{"compound": "wurtzite AlSb", "space_group": "P6_3mc, #186", "system": "-1.5% equibiaxial strain in (10-10)", "method": "DFT (PBEsol)", "remark": "without LO-TO splitting", "highest Γ-point phonon frequency [1/cm]": 329, "measured": "unstrained AlSb (F-43m): highest zone-centre phonon 319 cm⁻¹ (infrared reststrahlen reflectivity)"}
{"compound": "IrCu2Ni", "space_group": "P3m1", "method": "MACE-MPA-0 (machine-learned potential)", "remark": "without LO-TO splitting", "highest Γ-point phonon frequency [1/cm]": 258}
{"compound": "orthorhombic ScTaO4", "space_group": "Cmmm, #65", "method": "DFT (PBE)", "remark": "without LO-TO splitting", "highest Γ-point phonon frequency [1/cm]": 791}
{"compound": "monoclinic KNbO3", "space_group": "C2/m, #12", "method": "DFT (PBEsol)", "remark": "without LO-TO splitting", "highest Γ-point phonon frequency [1/cm]": 733, "measured": "KNbO3 (orthorhombic perovskite, Amm2): highest zone-centre phonon 602 cm⁻¹ (ceramic, 300 K, Raman scattering)"}